Simulation summary

[DFT (PBE)] SnZr2SiO8 (space group I-4m2): mean atomic volume = 12.4 Å³/atom
[PET-OMat-S (machine-learned potential)] Fe3Mn (space group R-3m), ε_biax = +1% in the (11-20) plane, all other strains zero: E_strain = 2.803 meV/atom, mean in-plane normal stress in the tension-positive convention = 3.812 GPa
[r2SCAN meta-GGA] cubic K2SiF6, +1.5% uniaxial deformation along [111] (remark: without LO-TO splitting): maximum zone-center phonon frequency (no LO-TO splitting) = 734 cm^-1; vs experiment: unstrained K2SiF6 (cubic, Fm-3m): highest zone-centre phonon 722 cm⁻¹ (powder, infrared and INS)
[DFT (PBE)] Ti7C2N5 (space group C2/m), C2/m order with 43% unlike pairs: computed energy band gap = 0.00 eV
[MACE-MPA-0 (machine-learned potential)] CrMn2Te3 (space group C2/m): wavenumber of the lowest-lying optical phonon at the Brillouin zone centre (negative if imaginary) = 42.92 cm^-1
[HSE06@PBE] Ge3Si3N8 (space group C2), -1% uniaxial deformation along [001]: computed energy band gap = 4.48 eV
[SevenNet-0 (machine-learned potential)] MnZn3 (space group Pm-3m) (remark: not the ground state): mean atomic volume = 13.8 Å³/atom; vs experiment: volume 14.38 Å³/atom (diffraction)
[DFT (PBEsol)] SnSiO4 (space group Cmmm), ε_biax = -1.5% in the (001) plane, all other strains zero: avg. NN distance rNN = 1.825 angstrom, shortest Si–neighbor distance in the first coordination shell = 1.741 angstrom, first-shell Si bond distance (max.) = 1.861 angstrom
[DFT (PBE)] AlScGaN3 (space group I4mm) (remark: doubtful: it includes the strain energy of another functional's geometry): formation energy = -0.94 eV/atom
[DFT (PBE)] GeSb2Se4, two-dimensional structure, in-plane uniaxial ε = -2%, ⊥ shortest lattice translation (remark: doubtful): electron affinity (EA) = 4.65 eV
[r2SCAN meta-GGA] PdLi (space group P-6m2): density of states N(E) averaged over approximately EF ± 0.2 eV = 0.282 states/eV per atom, average band velocity magnitude at EF = 8.052 10⁵ m/s
[SevenNet-0 (machine-learned potential)] Ru3VZr2Si3 (space group Amm2), +4.5% uniaxial deformation along [001]: E_strain = 13.14 meV/atom, applied uniaxial stress (σ > 0 for tension) = 6.271 GPa